Computed values

Task: estimate the LDA result for CsCl-type ScAl ((001) biaxial strain, ε = +1.2%).
Answer: calculated band gap 0.0 eV

Task: estimate the PBEsol result for NiAs-type CrSb (space group P63/mmc, hexagonal) (AFM, alternating (0001) planes).
Answer: calculated band gap 0.0 eV
In experiments on CrSb (P63/mmc), the band gap is 0 eV (metallic, no gap).

Q: What does PBE0 give for trigonal HgZnNCl (space group P3m1, trigonal) (same cell size and shape as CdZnNCl)?
A: The calculated band gap is 0.0 eV.

Q: What does r2SCAN give for orthorhombic lanthanum platinum indium silicide (LaPtInSi2) (space group Pmm2, orthorhombic) (uniaxial [100] strain of +2%)?
A: The calculated band gap is 0.0 eV.

Q: What does PBE0@PBE give for monoclinic Sn3Ge2SiN8 (space group Pm, monoclinic) ((001)-plane biaxial strain: +2%, cell clamped out of plane)?
A: The calculated band gap is 2.7 eV.

Q: What does B3LYP give for monoclinic Ge2Sc2Te5 (space group Cm, monoclinic)?
A: The calculated band gap is 1.8 eV.

Task: estimate the PBE result for cubic gold oxide (AuO2) (space group Fd-3m, cubic).
Answer: calculated band gap 0.0 eV

Task: estimate the HSE06@PBE result for rutile GeO2 (space group P42/mnm, tetragonal).
Answer: calculated band gap 3.5 eV
Measurements on it find a band gap of 4.6 eV (rutile, single crystal, spectroscopic ellipsometry).

Task: estimate the PBEsol result for tetragonal Ba (space group I4/mmm, tetragonal).
Answer: calculated band gap 0.0 eV
As measured, Ba (Im-3m) has a band gap of 0 eV (a metal, no gap).

Q: What does r2SCAN give for WMoS3Se (space group P3m1)?
A: The calculated band gap is 0.7 eV.

Task: estimate the PW91 result for tetragonal PtNiGeSi (space group P4mm, tetragonal).
Answer: calculated band gap 0.0 eV

Task: estimate the HSE06@PBE result for TlSe-type TlInS2 (space group I4/mcm) (+4.5% shear strain between [001] and [100]).
Answer: calculated band gap 1.4 eV
As measured, unstrained TlInS2 (C2/c) has a band gap of 2.2 eV (indirect).

Task: estimate the LAK result for WN (space group P63/mmc).
Answer: calculated band gap 0.0 eV

Q: What does PBE0@PBE give for orthorhombic hafnium tin sulfide (HfSnS4) (space group Imma, orthorhombic)?
A: The calculated band gap is 1.7 eV.

Q: What does HSE06 give for tetragonal barium lead tin oxide (BaPbSn2O6) (space group I4mm, tetragonal)?
A: The calculated band gap is 2.5 eV.

Q: What does HSE06@PBE give for zinc blende HfC (remark: doubtful: the step to a band edge, which was taken from another method's bands, may not hold here)?
A: The calculated band gap is 1.0 eV.

Q: What does PBE0@PBE give for monoclinic Cd3Zn3S5Se (space group Cm, monoclinic) ((001) biaxial strain, ε = -0.5%)?
A: The calculated band gap is 3.1 eV.

Task: estimate the LDA result for Mo3Ag (space group P2/m) (+3% uniaxial strain along [100]).
Answer: calculated band gap 0.0 eV

Q: What does HSE06@PBE give for monoclinic Al8P7As (space group Cm, monoclinic) ((010) biaxial strain, ε = +1%)?
A: The calculated band gap is 1.2 eV.

Task: estimate the PBEsol0 result for trigonal SiC2 (space group P-3m1, trigonal) ((0001)-plane biaxial strain: +1%, cell clamped out of plane).
Answer: calculated band gap 1.7 eV

Q: What does PBE give for rhombohedral cerium tin lead oxide (Ce2SnPbO6) (space group R3, rhombohedral) ((0001) biaxial strain, ε = +1%)?
A: The calculated band gap is 1.4 eV.

Q: What does HSE06@PBE give for tetragonal calcium bismuth niobium oxide (Ca2BiNbO6) (space group I4/m, tetragonal) (same cell size and shape as Sr2BiNbO6)?
A: The calculated band gap is 3.5 eV.

Q: What does PBE0 give for monoclinic SiSn (space group Cm, monoclinic) ((001) biaxial strain, ε = +1%)?
A: The calculated band gap is 1.1 eV.

Task: estimate the PBE+D3 result for monoclinic Li5SbO5 (space group C2/m, monoclinic).
Answer: calculated band gap 3.2 eV